Formula, Space group, Case, Theory, Volume [Å³ per atom], expt.
hexagonal HfRhGe, "P-62m, hexagonal", -, r²SCAN, 16.3, -
trigonal Cd8S3Te5, "P3m1, trigonal", +1% [0001] uniaxial strain, Stillinger-Weber (force field), 30.5, -
Zn2SSe, P3m1, -, r2SCAN+D3(BJ), 20.8, -
rhombohedral LiZrS2, "R3m, rhombohedral", -, PET-OMat-S (machine-learned potential), 18.2, -
cubic lead zirconate, "Pm-3m, cubic", -, LDA, 13.9, "PbZrO3 (Pbam): volume 14.25 Å³/atom (300 K, diffraction)"
monoclinic Ni3Sn4, "C2/m, monoclinic", -, PBE, 18.3, volume 17.86 Å³/atom (diffraction)
orthorhombic Cu4PdNiSn2, "Pmm2, orthorhombic", -1% biaxial strain parallel to (001), PBEsol, 13.8, -
monoclinic ZrTa2C3, "P21/m, monoclinic", -, PET-OMAD-S (machine-learned potential), 11.4, -
CuPt-ordered GaAlAs2, "R3m, rhombohedral", -3% [0001] uniaxial strain, GFN1-xTB (tight binding), 22.5, -
tetragonal LiLaHfZrO6, "I-4, tetragonal", -, RPBE, 13.8, -
rhombohedral PbSiP2, "R3m, rhombohedral", at 2 GPa, rVV10, 25.2, -
ZrVN2, P-3m1, -, SevenNet-l3i5 (machine-learned potential), 10.8, -